{"compound": "α-V2O5", "space_group": "Pmmn", "method": "PBE0", "theoretical largest Eg near the Fermi energy [eV]": 4.164, "theoretical energy of the lowest unoccupied state relative to the highest occupied state [eV]": 4.164, "measured": "band gap 2.34 eV"}
{"compound": "Hf8C4N3", "space_group": "C2/m", "system": "niobium atom occupying a hafnium lattice site (Nb_Hf) (next to 4 C and 1 N), on 1 of 16 sublattice sites", "method": "BEEF-vdW", "remark": "doubtful: it includes the strain energy of another functional's geometry", "substitution energy E_sub [eV]": 0.67}
{"compound": "CuKFCl2", "space_group": "I4/mcm", "system": "bromine atom occupying a chlorine lattice site (Br_Cl), on 1 of 12 sublattice sites", "method": "PBEsol", "DOS near EF (about ±0.4 eV) [states/eV per atom]": 0.252}
{"compound": "IrCo10Ni3", "space_group": "P3m1", "method": "PBEsol", "DOS near EF (about ±0.4 eV) [states/eV per atom]": 1.069, "DOS spin polarization near EF [%]": -46.00, "maximum local spin moment [Bohr magnetons]": 1.768}
{"compound": "Fe4B3 (iron boride)", "space_group": "C2/c", "method": "LDA", "magnetic moment [μ_B/atom]": 0.95}
{"compound": "Nd2CN2O2", "space_group": "P-3m1", "method": "LDA+U", "maximum local spin moment [Bohr magnetons]": 2.850}
{"compound": "Ca4Po3Te", "space_group": "Pm-3m", "method": "GAM", "vL (polycrystal) [km s⁻¹]": 3.201, "shear sound speed (polycrystalline) [km s⁻¹]": 1.868, "θD^el [K]": 185.5}
{"compound": "Fe3Co4Pt3Ni2 intermetallic", "space_group": "Pm", "system": "gold atom occupying a nickel lattice site (Au_Ni) (13-fold site), on 1 of 6 sublattice sites", "method": "PBEsol", "DOS near EF (about ±0.4 eV) [states/eV per atom]": 1.023, "DOS spin polarization near EF [%]": -41.14, "net spin magnetic moment per cell [Bohr magnetons]": 51.23, "maximum local spin moment [Bohr magnetons]": 2.809}
{"compound": "Ga3In9SbSe11", "space_group": "P-62m", "system": "intermediate pair", "method": "r2SCAN+D4", "theoretical energy of the lowest unoccupied state relative to the highest occupied state [eV]": 0.163}
{"compound": "BiSrO2Cl(010)", "space_group": "P21/m", "system": "t_film = 4.2 Å", "method": "r²SCAN", "CBM depth below vacuum [eV]": 2.49}
{"compound": "In4B4P2SbAs5", "space_group": "I-42m", "method": "PET-OMAD-S (machine-learned potential)", "atomic volume [Å^3/atom]": 20.1}
{"compound": "CaMgPt2Al", "space_group": "I-4m2", "method": "PBEsol", "remark": "without LO-TO splitting", "highest-frequency Γ mode without LO–TO splitting [cm^-1]": 339}
{"compound": "Zr2ZnIn intermetallic", "space_group": "Pmmm", "method": "PBEsol", "E_form [eV per atom]": -0.33}
{"compound": "Na2Li2PbSb2 (sodium lithium lead antimonide)", "space_group": "R-3m", "method": "PET-MAD-S 1.6+D3(BJ) (machine-learned potential)", "shear modulus (VRH average) [GPa]": 20.43, "Hill-averaged Young's modulus [GPa]": 49.97, "elastic stiffness coefficient c11 [GPa]": 59.53, "elastic stiffness coefficient c12 [GPa]": 17.13, "elastic stiffness coefficient c13 [GPa]": 15.16, "elastic stiffness coefficient c33 [GPa]": 56.69}
{"compound": "YRuGa3 intermetallic", "space_group": "Pm-3m", "method": "r2SCAN+rVV10", "DOS near EF (about ±0.4 eV) [states/eV per atom]": 0.390}
{"compound": "V2Pt intermetallic", "space_group": "Fmmm", "method": "LDA", "DOS near EF (about ±0.2 eV) [states/eV per atom]": 1.207, "average vF [10⁵ m/s]": 2.869}
{"compound": "Ni2SiO4", "space_group": "Fd-3m", "method": "BLYP", "maximum local spin moment [Bohr magnetons]": 1.564, "measured": "Ni2SiO4 (Pnma): ordered moment 2.08 μB (for Ni, the larger of two sites' moments, at 2 K, by neutron diffraction, on a powder)"}
{"compound": "Sc3Ni8In intermetallic", "space_group": "P3m1", "method": "HSEsol", "DOS near EF (about ±0.4 eV) [states/eV per atom]": 0.468}
{"compound": "PtNi14Cu", "space_group": "Amm2", "system": "neutral Ni vacancy (site 2 of 7), 48-atom cell, from the pure elements", "method": "PBEsol", "defect formation energy [eV]": 1.73}
{"compound": "Sc2KRbAs2O(100)", "space_group": "I4mm", "system": "t_film = 8.7 Å", "method": "HSE06", "theoretical energy band gap [eV]": 0.65}
{"compound": "In4Al3As6Sb", "space_group": "Cm", "system": "neutral As vacancy (site 3 of 6), 42-atom cell", "method": "r²SCAN", "mean radial displacement of the defect's first coordination shell (positive outward) [Å]": -0.356, "greatest distance moved by any host atom [Å]": 0.404}
{"compound": "Co3Ag2PdSb6 (cobalt silver palladium antimonide)", "space_group": "R-3", "method": "HSE12", "atomic volume [Å^3/atom]": 19.3}
{"compound": "TiVGe (titanium vanadium germanide)", "space_group": "I4/mmm", "system": "neutral germanium vacancy (Vac_Ge), supercell size: 30 atoms, reference: pure elements", "method": "r²SCAN", "defect formation energy [eV]": 3.97}
{"compound": "ordered Hf1.5Zr0.5BiAs", "space_group": "P3m1", "system": "lead atom occupying an arsenic lattice site (Pb_As) (next to 6 Hf), on 1 of 8 sublattice sites", "method": "PBEsol", "substitution energy E_sub [eV]": 2.83}